Calculated properties

## CaPd2P2 in I4/mmm
PBEsol results
mean atomic volume: 16.3 Å³ per atom

## zinc-blende ZnS, +2% (001) biaxial strain
Stillinger-Weber (force field) results
mean atomic volume: 20.0 Å³ per atom
experiment: unstrained ZnS (F-43m): volume 20.51 Å³/atom (diffraction)

## gamma''-Ni$_{3}$Nb in I4/mmm, no. 139
PET-OMAD-S (machine-learned potential) results
mean atomic volume: 11.9 Å³ per atom
experiment: volume 12.14 Å³/atom (diffraction)

## NaCl-type SrS, +1.2% [111] uniaxial strain
PET-OMAD-S (machine-learned potential) results
mean atomic volume: 26.7 Å³ per atom
experiment: unstrained SrS (Fm-3m): volume 27.27 Å³/atom (diffraction)

## InPd$_{2}$Au in P$\bar{3}$m1, no. 164
PBEsol results
mean atomic volume: 16.7 Å³ per atom

## CaC$_{2}$-I in I4/mmm, no. 139, +1.5% [110] uniaxial strain
r2SCAN results
mean atomic volume: 16.2 Å³ per atom
experiment: unstrained CaC2 (P-1): volume 16.32 Å³/atom (diffraction)

## Mg3Sb2 in P-3m1, +2% uniaxial strain along [11-20]
r2SCAN results
mean atomic volume: 26.4 Å³ per atom
experiment: unstrained Mg3Sb2 (P-3m1): volume 26.18 Å³/atom (diffraction)

## zinc-blende BAs
SCAN results
mean atomic volume: 13.6 Å³ per atom
experiment: volume 13.63 Å³/atom (diffraction)

## ScLaO$_{3}$ in P$\bar{6}$m2, no. 187, P = 1.5 GPa
PBEsol results
mean atomic volume: 18.1 Å³ per atom
experiment: ScLaO3 (Pnma) at ambient pressure: volume 13.31 Å³/atom (diffraction)

## ZrTaSi2 in R-3m
SevenNet-0 (machine-learned potential) results
remark: doubtful: it relaxed to a cell whose proportions differ from the given one's by over 8%
mean atomic volume: 17.9 Å³ per atom

## Al$_{2}$InAs$_{3}$ in I$\bar{4}$m2, no. 119
LAK results
mean atomic volume: 25.5 Å³ per atom

## Li3As in P63/mmc
PBEsol+D3(BJ) results
mean atomic volume: 14.6 Å³ per atom
experiment: volume 16.27 Å³/atom (diffraction)

## Ba$_{2}$GeO$_{4}$ in I4/mmm, no. 139
PBEsol results
mean atomic volume: 14.8 Å³ per atom

## WCuAgTi in P4mm, no. 99
PBEsol results
mean atomic volume: 14.9 Å³ per atom

## Ba$_{2}$NCl in R$\bar{3}$m, no. 166
PET-OMAD-S (machine-learned potential) results
mean atomic volume: 27.0 Å³ per atom

## Zn$_{4}$TeSe$_{3}$ in P$\bar{4}$3m, no. 215
PBEsol results
mean atomic volume: 23.8 Å³ per atom

## TaZrC$_{2}$ in P4/mmm, no. 123
PBEsol results
mean atomic volume: 11.7 Å³ per atom

## cubic InP in F$\bar{4}$3m, no. 216, -0.5% [111] uniaxial strain
SCAN results
mean atomic volume: 25.4 Å³ per atom
experiment: unstrained InP (F-43m): volume 25.41 Å³/atom (diffraction)

## A15 V$_{3}$Si
r2SCAN results
mean atomic volume: 12.8 Å³ per atom
experiment: volume 13.30 Å³/atom (diffraction)

## rock-salt CaO
PBEsol results
mean atomic volume: 13.6 Å³ per atom
experiment: volume 13.91 Å³/atom (diffraction)

## 3C-SiC in F-43m, at 4 GPa
GFN1-xTB (tight binding) results
mean atomic volume: 11.1 Å³ per atom
experiment: SiC (F-43m) at ambient pressure: volume 10.35 Å³/atom (diffraction)

## Ni$_{2}$YB$_{2}$C in I4/mmm, no. 139, -1% (001) biaxial strain
PBEsol results
mean atomic volume: 10.5 Å³ per atom

## TaMoCN in P3m1, no. 156
PET-OMat-S (machine-learned potential) results
mean atomic volume: 10.5 Å³ per atom

## bcc Na, P = 8 GPa
WC results
mean atomic volume: 23.4 Å³ per atom
experiment: Na (Im-3m) at ambient pressure: volume 37.71 Å³/atom (5 K, diffraction)